First-principles data

Task: estimate the GGA-PBEsol result for Al4 Ni1 Ti1 (P2/c, monoclinic).
Answer: volume per atom 14 Å3/atom

Task: estimate the vdW-DF-cx result for Pt2 S2 Se4 Ti1 (P-3m1, trigonal) (+2% (0001) biaxial strain).
Answer: volume per atom 21 Å3/atom

Task: estimate the PBEsol+D3(BJ) result for Ca2 N1 P1 Sr1 (P4/mmm, tetragonal).
Answer: volume per atom 21 Å3/atom

Task: estimate the r2SCAN+SOC result for Al1 Pt2 (P63/mmc, hexagonal).
Answer: volume per atom 15 Å3/atom

Task: estimate the PET-MAD-S 1.6+D3(BJ) (machine-learned potential) result for C14H4I6N4 (P-1, triclinic).
Answer: volume per atom 19 Å3/atom

Task: estimate the HISS result for Ti2TaV3C4 (P-3m1) (at 4 GPa) (remark: doubtful: the cell isn't fully relaxed).
Answer: volume per atom 11 Å3/atom

Q: What does r²SCAN give for Cu1 Mn1 O2 (P-1, triclinic) (-2% (001) biaxial strain)?
A: The volume per atom is 11 Å3/atom.
In the lab, unstrained Cu1 Mn1 O2 (C2/m) shows a volume of 11.38 Å³/atom (diffraction).

Q: What does r²SCAN give for Ag1 Ni3 Sb1 Sn2 (Cm, monoclinic) (+1.5% (100) biaxial strain)?
A: The volume per atom is 17 Å3/atom.

Q: What does GGA-PBEsol give for SrMgGa4 (P6/mmm)?
A: The volume per atom is 21 Å3/atom.

Task: estimate the SevenNet-l3i5+D3(BJ) (machine-learned potential) result for Ga1 In2 S1 Se2 (P3m1, trigonal) (at a pressure of 1.5 GPa).
Answer: volume per atom 26 Å3/atom

Q: What does MACE-MPA-0 (machine-learned potential) give for TiO2 (P63/mmc) (at 2 GPa)?
A: The volume per atom is 24 Å3/atom.
Measurements on TiO2 (P42/mnm) at ambient pressure find a volume of 10.41 Å³/atom (diffraction).

Q: What does LDA give for Cd3 In4 (R-3m, rhombohedral) (at a pressure of 1.5 GPa)?
A: The volume per atom is 23 Å3/atom.

Q: What does rVV10 give for C20H20F6O4PS12 (P-1, triclinic) (at a pressure of 1 GPa)?
A: The volume per atom is 11 Å3/atom.
In experiments on C20H20F6O4PS12 (P-1) at ambient pressure, the volume is 12.20 Å³/atom (293 K, diffraction).

Q: What does GFN1-xTB (tight binding) give for Hf1 Pd7 (Fm-3m, cubic) (at a pressure of 3 GPa)?
A: The volume per atom is 16 Å3/atom.

Task: estimate the rVV10 result for C10H6Cl2N2S2 (P-1, triclinic) (at a pressure of 2 GPa).
Answer: volume per atom 11 Å3/atom
As measured, C10H6Cl2N2S2 (P-1) at ambient pressure has a volume of 12.72 Å³/atom (153 K, diffraction).

Q: What does r²SCAN give for V2GaS4 (I41/amd) (+2% uniaxial strain along [110])?
A: The volume per atom is 18 Å3/atom.

Task: estimate the HSE result for Mn1 Mo1 P2 (P63/mmc, hexagonal) (remark: doubtful).
Answer: volume per atom 14 Å3/atom

Task: estimate the GGA-PBEsol result for C15b MgYNi4 (uniaxial strain ε = +2% along [110]).
Answer: volume per atom 14 Å3/atom

Q: What does GGA-PBEsol give for Au2 Ba2 Zn1 (C2/m, monoclinic) (+1.6% (001) biaxial strain)?
A: The volume per atom is 29 Å3/atom.

Q: What does MACE-MPA-0 (machine-learned potential) give for Au1 Co1 Ni2 Pd4 (P4mm, tetragonal)?
A: The volume per atom is 14 Å3/atom.

Task: estimate the SevenNet-0 (machine-learned potential) result for Hg2Zn3Se3Te2 (R3m).
Answer: volume per atom 29 Å3/atom

Task: estimate the HSE result for Hg1 Pb3 Sn2 Te6 (C2/m, monoclinic).
Answer: volume per atom 33 Å3/atom

Task: estimate the GGA-PBEsol result for MgGa2SnN4 (Pmm2) (-1.2% uniaxial strain along [010]).
Answer: volume per atom 13 Å3/atom

Task: estimate the optB86b-vdW result for Mn1 Se4 Ta2 (C2/m, monoclinic) (ferromagnetic alignment).
Answer: volume per atom 20 Å3/atom